- PbFCl-type NdSeF: TM highest spin magnetic moment among all atomic sites 2.860 μ_B
- Cu8P (I4/mmm): r2SCAN+D3(BJ) atomic volume 11.3 Å³ per atom
- Na2BSO4F3 (P-1), Pb substitutional on Na (Pb_Na) (next to 3 F and 3 O), 1 of 8 replaced: DFT-LDA (remark: doubtful: it includes the strain energy of another functional's geometry) ΔE_sub 5.07 eV
- Sr2Mn3As2O2 (I4/mmm), (100) surface plane, 5.8 Å thick: HSE (remark: doubtful: it includes the strain energy of another functional's geometry) γ_surf 0.98 J m-2
- FePt8 (I4/mmm), (110) surface, 11.7 Å film: r²SCAN work function φ 5.51 eV
- Y2IrRh (Fm-3m), Au substitutional on Ir (Au_Ir), 1 of 8 replaced: DFT-LDA (remark: doubtful: it includes the strain energy of another functional's geometry) ΔE_sub -0.03 eV
- RaSr2S3 (P-3m1): GGA-PBEsol second-order elastic constant C13 34.75 GPa, second-order elastic constant C33 81.22 GPa, second-order elastic constant C44 38.88 GPa, Poisson's ratio (Hill) 0.249, isotropic aggregate VP 4.318 km/s, vt (polycrystal) 2.496 km/s
- tetrataenite (FeNi): DFT-LDA magnetic moment per atom 1.59 μB per atom; vs observed: Fe0.5Ni0.5 (alloy, Fm-3m): saturation moment per atom 1.69 μB (experimental value quoted from Swartzendruber et al.)